Task: estimate the PBE result for AlInGa2O6 (P-3m1) (+1.5% equibiaxial strain in (10-10)) (remark: doubtful).
Answer: hole conductivity effective mass (directional harmonic mean) 1.585 m_e

Q: What does r²SCAN give for W2Mo2STe7 (Pm) (uniaxial ε_[100] = +2%, ε⊥ = 0)?
A: The hole conductivity effective mass (directional harmonic mean) is 1.621 m_e.

Q: What does PBE give for Cd4PTe2Br (Pmm2) (+1.6% uniaxial strain along [100])?
A: The hole conductivity effective mass (directional harmonic mean) is 0.339 m_e, the total energy per atom referenced to zero strain is 1.120 meV per atom and the uniaxial stress (tension positive) is 0.670 GPa.

Task: estimate the PET-MAD-S 1.6 (machine-learned potential) result for SiGe5P8 (Pm).
Answer: ΔEf 0.20 eV per atom

Task: estimate the RPBE result for Al2AsSb (R3m).
Answer: electron effective mass m* 0.09 m_e

Task: estimate the PBEsol result for SnSi5C6 (C2) (pressure: 10 GPa).
Answer: V/N 10.7 Å^3/atom

As measured, unstrained ZnS (zinc blende, F-43m) has a band gap of 3.68 eV (direct, bulk).
Q: What does WC give for zinc-blende ZnS (F-43m) (+1.5% shear strain between [110] and [001])?
A: The theoretical Eg (direct) is 2.225 eV.

Q: What does PBE+U give for K4CuNiF8 (P4/mmm)?
A: The ΔEf is -2.66 eV per atom.

Q: What does PET-MAD-S 1.6 (machine-learned potential) give for Ba2TiSnO6 (P4/mmm) (-1% biaxial strain in the (110) plane)?
A: The total energy per atom referenced to zero strain is 3.020 meV per atom and the average in-plane normal stress (+ tensile, − compressive) is -3.649 GPa.

Task: estimate the PET-OMat-S (machine-learned potential) result for PtIr3GeSi3 (Pm).
Answer: lowest q = 0 optical phonon frequency ν_opt (minus sign if imaginary) 68.09 1/cm

Q: What does HSE06@PBE give for YB3O6 (Ibam) (-1.2% equibiaxial strain in (100))?
A: The theoretical band gap is 7.08 eV.

When MgZnO2 (alloy, P63mc) is measured, the band gap is 4.5 eV (film).
Q: What does HSE06 give for MgZnO2 (P3m1)?
A: The theoretical Eg (direct) is 3.395 eV.